Calculated properties

At the r²SCAN+SOC level, the (100) surface of Ba3Pd2Ga2 (Immm) (6.5 Å film) shows a work function φ of 2.6 eV. At the DFT-r2SCAN level, the (10-10) surface of MgAu2AgAl2 (P-3m1) (11.6 Å film) shows a work function φ of 4.7 eV. According to r²SCAN+rVV10, the (11-20) surface of Co3Zn (P-6m2) (5.0 Å film) has a work function φ of 4.5 eV. At the MS-B86bl level, a slab cut parallel to the (010) plane of Hf3Pt2PdZnIn2 (approximately 13 Å in thickness, {10-10}-oriented in the parent hexagonal frame, thallium in place of the outermost indium) shows a work function φ of 4.1 eV. According to DFT-PBEsol, the (110) surface of Ti3Co2Al (P4/mmm) (6.0 Å film) has a work function φ of 4.2 eV. At the DFT-r2SCAN level, tetragonal Cu2FeSnS4 (100) (I-42m, #121) (13.5 Å thick film) (remark: not the ground state) shows a work function φ of 5.7 eV. In the lab, IrSi (Pnma) shows a work function of 5.08 eV (photoemission in UHV). According to DFT-PBEsol, MnP-type IrSi (110) (8.4 Å thick film) has a work function φ of 4.9 eV. According to DFT-HSE06, hexagonal FeCo4Pt (10-10) (P6/mmm, #191) (6.9 Å thick film) has a work function φ of 4.2 eV. At the BEEF-vdW level, a slab cut parallel to the (110) plane of Hf3Nb2C3N2 (approximately 9 Å thick, indexed in the unit cell of the ordered structure) shows a work function φ of 3.2 eV. According to vdW-DF-cx, a (10-10) film of Sr2RhGa6 (about 10 Å thick (on the ordered crystal's own axes), with Sn for the outermost Ga) has a work function φ of 2.7 eV. At the DFT-r2SCAN level, tetragonal Zr3Fe (110) (P4/mmm, #123) (9.0 Å thick film) (remark: doubtful) shows a work function φ of 3.9 eV. At the HISS level, tetragonal BaMn2Ge2 (101) (I4/mmm, #139) (7.7 Å thick film) (remark: doubtful) shows a work function φ of 3.6 eV. According to N12-SX, the (010) surface of YWB4 (Pbam) (5.8 Å film) (remark: doubtful: the k-mesh, or the interpolation on it, may be too coarse) has a work function φ of 4.1 eV. At the vdW-DF-C09 level, the (10-11) surface of Sb3Te2 (R-3m) (10.9 Å film) shows a work function φ of 4.7 eV. According to DFT-r2SCAN, monoclinic Ta3Mo (010) (P2_1/m, #11) (6.9 Å thick film) has a work function φ of 4.8 eV. According to DFT-PBEsol, a slab cut parallel to the (001) plane of MnSi2 (ca. 15 Å thick) has a work function φ of 4.6 eV. According to DFT-PBEsol, the (100) surface of Mg2Rh2Al (P4/mbm) (6.3 Å film) has a work function φ of 3.9 eV. According to DFT-PBEsol, a (001) film of Pt4NiCu4 (about 7 Å thick (on the ordered crystal's own axes), with Li for the outermost Cu) has a work function φ of 4.3 eV. According to HSE03+SOC, the (110) surface of HgTl (Pm-3m) (8.0 Å film) (remark: doubtful) has a work function φ of 3.9 eV. At the DFT-r2SCAN level, hexagonal EuPdP (11-20) (P6_3/mmc, #194) (4.1 Å thick film) shows a work function φ of 3.4 eV. According to optB88-vdW, a slab cut parallel to the (110) plane of CaMgAuIn (approximately 12 Å thick, indexed in the unit cell of the ordered structure) has a work function φ of 4.1 eV. At the DFT-r2SCAN level, orthorhombic Hf2N (001) (Pnnm, #58) (4.8 Å thick film) shows a work function φ of 3.5 eV. According to DFT-HSE06, tetragonal TaMo (110) (I4/mmm, #139) (14.4 Å thick film) has a work function φ of 4.0 eV. According to DFT (LDA), a slab cut parallel to the (001) plane of WAl (ca. 11 Å thick) has a work function φ of 4.3 eV. At the r²SCAN+rVV10 level, tetragonal VCr7 (100) (I4/mmm, #139) (6.0 Å thick film) shows a work function φ of 5.0 eV. At the r²SCAN+rVV10 level, tetragonal V5Mo3 (110) (P4/mmm, #123) (8.5 Å thick film) shows a work function φ of 4.8 eV. At the DFT-r2SCAN level, tetragonal Ti2In5 (100) (P4/mbm, #127) (14.9 Å thick film) shows a work function φ of 3.9 eV. At the DFT-r2SCAN level, orthorhombic Ca2PtAu (010) (Amm2, #38) (5.8 Å thick film) shows a work function φ of 3.1 eV. At the DFT-r2SCAN level, orthorhombic NiPS (110) (Pca2_1, #29) (7.7 Å thick film) shows a work function φ of 5.2 eV. According to HISS, the (100) surface of SrZnSb2 (I4/mmm) (6.5 Å film) (remark: doubtful: the k-mesh, or the interpolation on it, may be too coarse) has a work function φ of 4.3 eV. According to DFT (LDA), tetragonal AgSn4Se5 (100) (I4/m, #87) (9.2 Å thick film) has a work function φ of 4.8 eV. According to DFT-r2SCAN, trigonal WCuAl (11-20) (P3_112, #151) (8.8 Å thick film) has a work function φ of 4.4 eV.